Calculated properties

We ran SevenNet-0 (machine-learned potential) on Mg5Zn3O8 [R3m] (-1% biaxial strain in the (0001) plane) and found that its volume is 9.8 Å³ per atom.

We ran PBE+D3(BJ) on In2Ga6Se5S3 [P3m1] (under 0.5 GPa) and found that its volume is 24.2 Å³ per atom.

We ran PET-MAD-S 1.6 (machine-learned potential) on MgGa2As2 [R-3m] and found that its volume is 21.2 Å³ per atom.

We ran r²SCAN+D3(BJ) on K2Hg3Pb2S8 [C2] and found that its volume is 28.2 Å³ per atom.

When KLiTe2 [P63/mmc] (under 1 GPa) is calculated with PET-OMAD-S (machine-learned potential), the volume is 32.1 Å³ per atom.

We ran PBEsol on Na2H2OTe [Pm] (-1% [010] uniaxial strain) and found that its volume is 17.6 Å³ per atom.

As measured, MgTiO3 (R-3) at ambient pressure has a volume of 10.26 Å³/atom (diffraction). When magnesium titanate [R-3c] (under 6 GPa) is calculated with rigid-ion Morse (force field), the volume is 10.0 Å³ per atom.

In experiments on ZrC (Fm-3m) at ambient pressure, the volume is 12.98 Å³/atom (298 K, diffraction). We ran r²SCAN+rVV10+SOC on ZrC [P63/mmc] (at 5 GPa) and found that its volume is 12.7 Å³ per atom.

In the lab, unstrained VNi2 (Immm) shows a volume of 11.57 Å³/atom (diffraction). We ran PBEsol on MoPt2-type VNi2 ((010)-plane biaxial strain: -0.75%) and found that its volume is 10.9 Å³ per atom.

When In2O3 (R-3c) is measured, the volume is 12.61 Å³/atom (diffraction). When Rh2O3(II)-type indium oxide is calculated with PBE, the volume is 12.8 Å³ per atom.

We ran PBEsol on SrSc2TiO6 [Imm2] and found that its volume is 12.2 Å³ per atom.

Experiment gives GaP (F-43m) a volume of 20.24 Å³/atom (diffraction). When gallium phosphide is calculated with PW91, the volume is 20.8 Å³ per atom.

We ran PBE+D3(BJ) on Hf4Se5Te3 [Cm] (Cm ordered phase, 46% dissimilar pairs) and found that its volume is 26.2 Å³ per atom.

We ran r2SCAN on Zr2Si3C3Sn2 [P3m1] (under 2 GPa) and found that its volume is 16.3 Å³ per atom.

When ZrV5CN5 [P3m1] ((0001)-plane biaxial strain: +2%) is calculated with PET-OMat-S (machine-learned potential), the volume is 9.5 Å³ per atom.

We ran PBEsol on CoV2RuO6 [R3] (remark: doubtful) and found that its volume is 9.4 Å³ per atom.